First-principles data

trigonal SrCaCu₂Sb₂ (P3̄m1, trigonal); WC; calculated E_gap: 0.0 eV
rhombohedral ordered LiCl₀.₅Br₀.₅ (R3̄m, rhombohedral); DFT (LDA); calculated E_gap: 5.1 eV
GaTe, two-dimensional (2D) nanosheet; HSE06@PBE; calculated E_gap: 2.0 eV
cubic Mg₃As₂ (Pn3̄m, cubic), +0.8% biaxial strain in the (001) plane; PBE0; calculated E_gap: 2.1 eV [measured: unstrained Mg3As2 (cubic, Ia-3): band gap = 2.6 eV]
orthorhombic TiWO₅ (Amm2, orthorhombic), +1.5% biaxial strain in the (100) plane, other dimensions held; DFT (LDA); calculated E_gap: 0.0 eV
tetragonal ordered Hg₀.₂₅Zn₀.₇₅S (P4̄m2, tetragonal), +2.4% biaxial strain in the (001) plane; GW (G₀W₀@PBE); calculated E_gap: 2.0 eV
monoclinic KNaH₄N₂ (Pm, monoclinic), at 3 GPa; DFT-PBE; calculated E_gap: 2.0 eV
orthorhombic Ge₃HfO₈ (Immm, orthorhombic), -1.5% uniaxial strain along [010]; DFT-PBE; calculated E_gap: 1.8 eV
Ta2Nb2AsP3 (Pmm2), -2.4% uniaxial strain along [100]; DFT-r2SCAN; calculated E_gap: 0.0 eV
zinc-blende InP (F-43m); HSEsol; calculated E_gap: 1.4 eV [measured: band gap = 1.3 eV (p-type)]
TaGe (P63/mmc); MS2; calculated E_gap: 0.0 eV
half-Heusler ScPdSb; r2SCANh; calculated E_gap: 0.7 eV [measured: band gap = 0.23 eV]
hexagonal SbVSe₄ (P6̄m2, hexagonal), no spin; SCAN; calculated E_gap: 0.0 eV
GeSi2O6 (C222); DFT-PBEsol; calculated E_gap: 4.6 eV
BN (F-43m); HSE06@PBE; calculated E_gap: 5.9 eV [measured: band gap = 6.4 eV (zincblende, 300 K, indirect)]
Ga2Al4As3Sb3 (Cm), +2.25% shear strain between [100] and [010]; PBE0@PBE; calculated E_gap: 1.6 eV
monoclinic Lu₂TaNbO₈ (P2, monoclinic), -1.5% uniaxial strain along [100]; DFT-PBE; calculated E_gap: 3.6 eV
tetragonal YInN₂ (P4̄m2, tetragonal); PBE0@PBE; calculated E_gap: 2.2 eV
InGaP2 (P3m1), P3m1 order with 12% unlike pairs; HSE06@PBE; calculated E_gap: 1.2 eV [measured: InGaP2 (phase not stated): band gap = 1.83 eV (p-type)]
rhombohedral Sc₂BiAlO₆ (R3, rhombohedral); BLYP; calculated E_gap: 2.7 eV
rhombohedral ZnCl₂ (R3̄m, rhombohedral); HSE06@PBE; calculated E_gap: 5.7 eV
Ta3VO10 (Pm), at 6 GPa; PBEsol+U; calculated E_gap: 1.3 eV
wurtzite GaN; HSE06@PBE; calculated E_gap: 3.2 eV [measured: band gap = 3.5 eV (wurtzite, 300 K)]
rhombohedral CdZnSn₂O₆ (R3, rhombohedral), -1.5% uniaxial strain along [11-20]; DFT (LDA); calculated E_gap: 1.2 eV